Q: What does r²SCAN give for pyrochlore Gd2Ge2O7?
A: The atomic volume is 11 Å^3/atom.
In experiments on Gd2Ge2O7 (P1), the volume is 13.02 Å³/atom (diffraction).

Q: What does a Pourbaix diagram (r2SCAN, with tabulated energies of ions and oxides) give for corundum-type Mg4Ta2O9 (P-3c1) (pH: 7)?
A: The Pourbaix decomposition energy at pH 7 and 1.23 V is 0.14 eV per atom, the mole fraction of constituent elements other than O and H leached or evolved as gas at 1.23 V, pH 7 is 67 % and the volume ratio of oxygen-containing solid products to the parent phase at pH 7 and 1.23 V is 0.5.

Q: What does r²SCAN give for BiSbO4 (#13)?
A: The ρ is 8.04 g/cm3, the energy relative to the most stable decomposition products is 66 meV per atom and the cohesive energy is 4.15 eV per atom.

Q: What does r²SCAN give for the (101) surface of CuBe2GaSe4 (I-4)?
A: The specific surface energy is 0.7 J/m2.